Computed values

Calculations on AuAgCu6In4 in P3m1 with DFT-r2SCAN (remark: doubtful: two programs disagree under PBEsol) yield a refractive index at 193 nm of 1.012.

Calculations on AuAgPdSn in Ama2 with DFT-r2SCAN (remark: doubtful: two programs disagree under PBEsol) yield a refractive index at 193 nm of 1.347.

Calculations on Mg2GeO4 in I4/mmm with DFT-PBEsol yield a refractive index at 193 nm of 2.202, an extinction coefficient at 193 nm of 0.533, a long-wavelength refractive index (mean over directions) of 1.896 and a birefringence (extraordinary less ordinary index) of -0.069. Experiment gives Mg2GeO4 (Fd-3m) a refractive index of 1.769 (powder, at 589 nm, grain immersion in white light).

With DFT-r2SCAN, we obtain for Sr2HgGe in Pm-3m (remark: doubtful: two programs disagree under PBEsol) a refractive index at 193 nm of 1.060.

Calculations on AuZn2Pb in P4/mmm with DFT-r2SCAN (remark: doubtful: two programs disagree under PBEsol) yield a refractive index at 193 nm of 0.704.

Calculations on Ti4TaGe5 in P4/mmm with DFT (LDA) (remark: doubtful) yield a refractive index at 193 nm of 1.533.

With TM, we obtain for ZrRuSi in P-62m a refractive index at 193 nm of 1.953 and an extinction coefficient at 193 nm of 1.831.

With DFT-r2SCAN, we obtain for Ag6InSn in P-6m2 (remark: doubtful: two programs disagree under PBEsol) a refractive index at 193 nm of 0.952.

Calculations on Mg4PtPd2Ag in R-3m with DFT-PBEsol (remark: doubtful: two programs disagree under PBEsol) yield a refractive index at 193 nm of 1.026.

Calculations on MgPb3Se2Te2 in Cmm2 with r²SCAN0 (remark: doubtful) yield a refractive index at 193 nm of 1.090.

Calculations on CsKSe in P4/nmm with DFT-PBEsol yield a refractive index at 193 nm of 1.056, an extinction coefficient at 193 nm of 0.928, a long-wavelength refractive index (mean over directions) of 1.979 and a birefringence (extraordinary less ordinary index) of 0.054.

With DFT-r2SCAN, we obtain for BiF3 in P63/mmc (P = 10 GPa) (remark: doubtful: two programs disagree under PBEsol) a refractive index at 193 nm of 3.131. Experimentally, BiF3 (cubic, Fm-3m) at ambient pressure has a refractive index of 1.74 (at 589 nm).